Computed values

hafnium monosilicide (space group P63/mmc) by DFT-PBEsol => V/N 19.5 Å3/atom; vs experimental value: HfSi (Pnma): volume = 16.97 Å³/atom (diffraction)
tetragonal lithium indium oxide, (110) slab, 9.2 Å thin film by rVV10 => electron affinity (EA) 4.10 eV